Calculations on monoclinic ErCl$_3$ (C2/m) with HSE06+D3 yield a lattice parameter a of 6.727 Å, a lattice parameter b of 11.605 Å, a c-axis lattice parameter of 6.264 Å and a crystallographic angle β of 110.96 deg.
Measurements on Ba2Cu3O4Cl2 (I4/mmm) find a = 5.514, c = 13.824 Å (polycrystal, 298 K, XRD Rietveld refinement). With r2SCAN+U, we obtain for tetragonal Ba$_2$Cu$_3$O$_4$Cl$_2$ (I4/mmm) a lattice parameter a of 5.514 Å and a c-axis lattice parameter of 14.014 Å.
As measured, Cs3Bi2I6Cl3 (P-3m1) has a = 8.244, c = 10.034 Å (trigonal layered <111> halide perovskite, 300 K, synchrotron powder XRD refinement). With HSE06 hybrid DFT, we obtain for Cs3Bi2I6Cl3 (P-3m1) a lattice parameter a of 8.408 Å and a c-axis lattice parameter of 10.121 Å.
Experimentally, K2WO4 (C2/m) has a = 12.39, b = 6.105, c = 7.56 Å (crystal structure determination, on the paper's own axes). Calculations on monoclinic K$_2$WO$_4$ (C2/m) with r2SCAN meta-GGA yield a lattice parameter a of 12.400 Å, a lattice parameter b of 6.100 Å and a c-axis lattice parameter of 7.549 Å.
As measured, Li2S (Fm-3m) has a = 5.71 Å (fluorite, X-ray diffraction). Calculations on antifluorite Li$_2$S with DFT (PBEsol) yield a lattice parameter a of 5.651 Å.
Experimentally, GaV4S8 (F-43m) has a = 9.665 Å (295 K, synchrotron powder X-ray diffraction). With r2SCAN meta-GGA, we obtain for lacunar spinel GaV$_4$S$_8$ (F-43m) a lattice parameter a of 9.705 Å.
With DFT (PBEsol), we obtain for potassium blue bronze (K$_3$Mo$_{10}$O$_{30}$) a lattice parameter a of 18.543 Å, a lattice parameter b of 7.530 Å, a c-axis lattice parameter of 10.029 Å and a crystallographic angle β of 118.91 deg.
When IrSi3 (P63mc) is measured, a = 4.35, c = 6.63 Å (hexagonal). With B3LYP, we obtain for hexagonal IrSi$_3$ (P6$_3$mc) a lattice parameter a of 4.788 Å and a c-axis lattice parameter of 6.602 Å.